r²SCAN run on Ni3InPbS2 (space group R-3m) finished: current spin polarization (I_maj − I_min)/(I_maj + I_min) = 0.0 %, ωp,min over all directions = 2.26 eV, plasma frequency maximized over polarization directions = 4.00 eV, ρ × λ = 17.4 10⁻¹⁶ Ω m², best-axis resistivity scaling figure of merit ρ0 × λ = 13.8 10⁻¹⁶ Ω m², highest ρλ among the transport axes = 37.2 10⁻¹⁶ Ω m²
HSE06 run on CrP2H (space group R-3m) finished: calculated bandgap energy = 0.88 eV
PBEsol run on LaTh2 (space group P4/nmm) finished: ρ = 10.64 g/cc, DOS(EF) = 1.29 per eV per atom
HSE06 run on Bi2S2BrCl (space group P3m1) finished: calculated bandgap energy = 2.20 eV
Boltzmann equation in PET-OMat, on a structure that the potential relaxed and DFT didn't run on SmThN2Br (space group P63mc), temperature: 300 finished: off-diagonal fraction κOD/κL at room temperature (phonon Boltzmann transport, MLFF) = 1 %, proportion of heat-carrying phonon scattering due to 4-phonon interactions at room temperature (Peierls-Boltzmann equation, machine-learning force field) = 15 %, Λ at κ_cum/κL = 0.5 (MLP-based phonon BTE, 300 K) = 30.5 nm
r²SCAN run on CuPt-ordered Ga2AsP (space group R3m) finished: formation energy = -0.48 eV per atom
HSE06 run on NaIBr2 (space group R-3m) finished: calculated bandgap energy = 2.02 eV
r²SCAN run on CuGaGe2P4 (space group Pc) finished: ρ = 4.32 g/cc, formation energy with respect to competing phases = 13 meV atom⁻¹, E_coh per atom = 3.74 eV per atom
HSE06 run on rhombohedral Bi2Se3 (space group R-3m) finished: calculated direct gap Eg^dir = 0.88 eV, calculated band gap in the presence of spin-orbit coupling = 0.16 eV [experiment: band gap 0.27 eV (tetradymite, 298 K)]
HSE06+D3 run on CdS (space group R-3m) finished: formation energy = -0.59 eV per atom [experiment: CdS (P63mc): formation enthalpy -161.9 kJ/mol (single crystal, 298 K)]
r²SCAN+rVV10 run on Rb2CdCr2O8·2H2O (space group P-1) finished: formation energy = -1.71 eV per atom
r²SCAN run on Cs3LaI4Br2 (space group P-4) finished: εs = 7.8
r²SCAN run on Ca(IO3)2 (space group P21) finished: bulk modulus K = 22 GPa
r²SCAN run on ZrNCl (space group P4/nmm) finished: volume per atom = 17.8 Å³/atom [experiment: ZrNCl (R-3m): volume 17.29 Å³/atom (diffraction)]
r²SCAN run on SrMg3P (space group Pm-3m) finished: ρ = 2.31 g/cc, formation energy with respect to competing phases = 553 meV atom⁻¹, E_coh per atom = 2.13 eV per atom, DOS(EF) = 0.55 per eV per atom
r²SCAN run on B2 ScRu finished: volume per atom = 16.3 Å³/atom [experiment: volume 16.43 Å³/atom (diffraction)]